Compound & Symmetry & Case & Theory & Remark & Result & expt. \\
\hline
CuNi$_{4}$Pt$_{5}$ (1 1 0) & P4/mmm & 7.6 Å thick layer & PBEsol & - & magnetic moment 0.40 μB/atom & - \\
Ag$_{6}$SrBa$_{2}$ & P$\bar{3}$1m & neutral missing silver atom (v$_\text{Ag}$), supercell size: 27 atoms, reference: pure elements & MACE-MPA-0 (machine-learned potential) & - & formation energy 0.64 eV & - \\
AlFeCu$_{2}$O$_{4}$ (10$\bar{1}$0) & P$\bar{3}$m1 & 4.9 Å thick layer & r2SCAN+rVV10 & - & magnetic moment 0.62 μB/atom & - \\
orthorhombic AlAgO$_{2}$ (1 0 0) & - & 13.4 Å thick layer & LDA & - & calculated band gap 0.60 eV & bulk AlAgO2 (Pna21): band gap 2.83 eV \\
Al3NP2 & P-4m2 & Si substituting for P (site 3 of 3), 1 in 16 & HISS & doubtful & total magnetic moment per cell 1 μB & - \\
Al$_{2}$Ir$_{3}$Mn (10$\bar{1}$0) & P$\bar{3}$m1 & 3.7 Å thick layer & optB88-vdW & - & magnetic moment 0.54 μB/atom & - \\
AlCuPtY$_{3}$Mg$_{3}$ & P3 & neutral platinum self-interstitial (Pt$_\text{i}$), supercell size: 27 atoms & r2SCAN & - & largest displacement magnitude among host-lattice atoms 2.620 Å & - \\
Hf2VSnS8 & P2/m & sheet, 1 layer & HISS & - & magnetic moment 0.08 μB/atom & - \\